Computed values

Within PBE+D3(BJ), MoWTa$_{2}$S$_{8}$ in Cm is found to have an average DOS within approximately ±0.4 eV of the Fermi level of 0.411 states/eV per atom.
Within r2SCAN, ReNbSi$_{4}$ in C2/m (remark: doubtful: it includes the strain energy of another functional's geometry) is found to have a formation enthalpy of -0.41 eV per atom.
Within AM05, NiAs-type ScTe in P63/mmc (+3% biaxial strain in the (0001) plane) is found to have an average DOS within approximately ±0.2 eV of the Fermi level of 0.767 states/eV per atom, a strain energy E$_{s}$ of 7.791 meV atom⁻¹ and a mean biaxial stress (tension positive) of 1.568 GPa.
Within PBE+D3(BJ), copper gallium oxide in I4mm (at 8 GPa) is found to have a volume of 11.5 Å³/atom. Experiment gives CuGaO2 (R-3m) at ambient pressure a volume of 11.32 Å³/atom (diffraction).
Within revPBE, ZnCd$_{3}$SSe$_{3}$ in Pm (+1.6% biaxial strain in the (001) plane) is found to have a calculated minimum vertical band gap of 0.641 eV.
MoSnS2Se2 in P3m1 was studied in PBEsol, where its calculated E$_{g}$ equals 0.00 eV.
La-123 (La-123) (+1% biaxial strain in the (001) plane) was studied in r2SCAN, where its maximum first-shell La–neighbour separation r$_{max}$ equals 2.526 Å and its strain perpendicular to the (001) plane equals -0.802 %.
NiAuO$_{2}$ in P6$_{3}$/mmc was studied in PBEsol, where its cell length a equals 2.924 Å, its cell length c equals 12.05 Å, its mass density equals 10.71 g/cc, its avg. NN distance r$_{NN}$ equals 1.970 Å, its shortest Au nearest-neighbour distance equals 2.047 Å and its maximum first-shell Au–neighbour separation r$_{max}$ equals 2.047 Å.